First-principles data

With PBEsol, we obtain for monoclinic SrTiGeO5 (space group P2_1/c, No. 14) (+1.2% (001) biaxial strain) an E(ε) − E(0) of 2.415 meV atom⁻¹ and an average of the two in-plane principal stresses (tension taken as positive) of 2.500 GPa. Calculations on tetragonal LiZnSb (lithium zinc antimonide) (space group P4/nmm, No. 129) (+0.5% (100) biaxial strain) with r²SCAN yield an atomic volume of 21.0 Å3/atom. Calculations on L12 Pd3Sn with PBE yield an a-axis length of 4.040 angstrom, a ρ_calc of 11.03 g/cc and a mean nearest-neighbour distance of 2.856 angstrom. When it is measured, a = 3.978 Å (296 K, powder XRD). With PBEsol, we obtain for monoclinic Pt2Pd2GeSi3 (space group Pm, No. 6) (+2% (001) biaxial strain) an a-axis length of 5.724 angstrom, a b-axis lattice constant of 3.632 angstrom, a cell length c of 5.908 angstrom, a ρ_calc of 10.27 g/cc, a mean nearest-neighbour distance of 2.447 angstrom and a min. Pt–1NN distance of 2.427 angstrom. With rigid-ion Morse (force field), we obtain for rock-salt zinc oxide (space group Fm-3m, No. 225) (+1.5% (001) biaxial strain) an E(ε) − E(0) of 4.178 meV atom⁻¹ and an average of the two in-plane principal stresses (tension taken as positive) of 4.717 GPa. With WC, we obtain for Li2CrSe2 (space group P-4m2) an atomic volume of 21.0 Å3/atom. With r²SCAN, we obtain for trigonal Au2In6Sn (space group P-3m1, No. 164) (-1.2% (0001) biaxial strain) an a-axis length of 4.643 angstrom, a cell length c of 24.55 angstrom, a ρ_calc of 8.707 g/cc, a mean nearest-neighbour distance of 2.883 angstrom, a min. Sn–1NN distance of 2.986 angstrom and a d_max from Sn to its first coordination shell of 3.330 angstrom. Calculations on tetragonal HfWO5 (space group I4mm, No. 107) with r²SCAN yield an a-axis length of 5.288 angstrom, a cell length c of 9.597 angstrom, a ρ_calc of 5.473 g/cc, a mean nearest-neighbour distance of 1.867 angstrom and a d_max from O to its first coordination shell of 2.007 angstrom. With PBE, we obtain for rhombohedral Li4Mg2PbSn (space group R-3m, No. 166) (under uniaxial strain of -3% in the [0001] direction) an average transverse strain of 0.119 %. Calculations on hexagonal SnC (tin carbide) (space group P6_3mc, No. 186) with r²SCAN (remark: without LO-TO splitting) yield a highest-frequency Γ mode without LO–TO splitting of 662 1/cm. Calculations on orthorhombic IrCo2NiAl4 (space group Pmmm, No. 47) (-0.75% (001) biaxial strain) with r²SCAN (remark: doubtful) yield an E(ε) − E(0) of 1.317 meV atom⁻¹ and an average of the two in-plane principal stresses (tension taken as positive) of -2.256 GPa. Calculations on orthorhombic ordered Si0.5Ge0.5 (space group Ama2, No. 40) (under uniaxial strain of +1.6% in the [100] direction) with r²SCAN yield a d_max from Si to its first coordination shell of 2.421 angstrom and an average transverse strain of -0.304 %. Calculations on monoclinic ZnGeO3 (zinc metagermanate) (space group C2/c, No. 15) with HSE06@PBE yield a theoretical electronic band gap of 4.03 eV. Calculations on PtS2 (space group P-3m1) with optB88-vdW (remark: doubtful: it relaxed to a cell whose proportions differ from the given one's by over 8%) yield a theoretical direct band gap of 0.773 eV. With MACE-MPA-0 (machine-learned potential), we obtain for orthorhombic AgAl7 (space group Pmmm, No. 47) an enthalpy of formation of 0.00 eV/atom. Calculations on hexagonal TaNbCN (space group P6_3mc, No. 186) with PET-OMat-S (machine-learned potential) yield a minimum optical phonon frequency ω_min at the Γ point (imaginary modes negative) of 73.99 1/cm. Calculations on trigonal HgZnSSe (space group P3m1, No. 156) (-3% (0001) biaxial strain) with Stillinger-Weber (force field) yield an atomic volume of 23.0 Å3/atom. With vdW-DF-cx, we obtain for tetragonal Sn3MgO4 (space group P4mm, No. 99) a theoretical electronic band gap of 0.98 eV. With WC, we obtain for MnCo3 (space group P2/m) a density of states N(E) averaged over approximately E_F ± 0.2 eV of 1.161 states/eV per atom, a Fermi velocity averaged over the Fermi surface of 2.461 10⁵ m/s, a spin polarization near the Fermi level of -51.07 % and a largest local magnetic moment (spin contribution) of 2.948 μ_B. Experimentally, Co0.75Mn0.25 (alloy, Fm-3m) has an ordered moment of 0.6 μB (for Co, average moment). With HSEsol, we obtain for orthorhombic NaGeNO (space group Pca2_1, No. 29) a theoretical electronic band gap of 4.41 eV. Calculations on trigonal PbSi11 (space group P3m1, No. 156) (in the unit cell of GeSi11) with MACE-MPA-0 (machine-learned potential) yield a G_H of 34.64 GPa, a Hill Young's modulus E_H of 92.92 GPa, a c11 of 152.8 GPa, a c12 of 72.26 GPa, a c13 of 65.48 GPa and a c33 of 166.8 GPa. Calculations on monoclinic SiBr4 (silicon tetrabromide) (space group P2_1/c, No. 14) (under uniaxial strain of +1.5% in the [001] direction) with LDA yield an atomic volume of 30.2 Å3/atom. Experimentally, unstrained SiBr4 (P21/c) has a volume of 33.91 Å³/atom (147 K, diffraction). Calculations on monoclinic BiMnSe3 (space group C2/m, No. 12) (in the unit cell of BiMnS3) with rev-vdW-DF2 yield a mean nearest-neighbour distance of 2.489 angstrom and a mean Se-site bond distance (CN = 2) of 2.416 angstrom. Calculations on β-silicon carbide with PBE (remark: doubtful: it includes the strain energy of another functional's geometry) yield an energy relative to the P3m1 phase of 0.60 meV atom⁻¹. Calculations on wurtzite ZnTe (space group P63mc) with Stillinger-Weber (force field) yield an atomic volume of 28.4 Å3/atom. Experimentally, it has a volume of 27.59 Å³/atom (diffraction). With Stillinger-Weber (force field), we obtain for Hg4SeTe3 (space group P3m1) a compression modulus of 44 GPa. Calculations on orthorhombic Cu4AgCl5 (space group Immm, No. 71) with PBE yield a ρ_calc of 4.862 g/cc, a mean nearest-neighbour distance of 2.493 angstrom, an a-axis length of 3.552 angstrom, a b-axis lattice constant of 5.712 angstrom, a cell length c of 18.15 angstrom and a mean Cu-site bond distance (CN = 6) of 2.616 angstrom. Calculations on orthorhombic NbOTe (space group Cmmm, No. 65) (in the unit cell of NbOSe) with PBEsol yield a density of states N(E) averaged over approximately E_F ± 0.2 eV of 0.504 states/eV per atom. With PBE, we obtain for rock-salt VN (space group Fm-3m) a density of states N(E) averaged over approximately E_F ± 0.2 eV of 0.832 states/eV per atom and a Fermi velocity averaged over the Fermi surface of 4.354 10⁵ m/s. Calculations on rock-salt strontium oxide with HSE06@PBE yield a theoretical direct band gap of 5.092 eV. When it is measured, the smallest direct gap is 5.79 eV (NaCl structure, 2 K, at X). Calculations on monoclinic ordered In0.5Ga0.5N (space group Cm, No. 8) (-4.5% axial strain along [001] at fixed cross-section) with revPBE+D3(BJ) yield a directional harmonic mean hole mass ⟨1/m_h*⟩⁻¹ of 0.261 m_0. Calculations on trigonal ordered Sn1.5Ge0.5C (space group P3m1, No. 156) (-2.4% (0001) biaxial strain) with PET-MAD-S 1.6 (machine-learned potential) yield an atomic volume of 18.9 Å3/atom.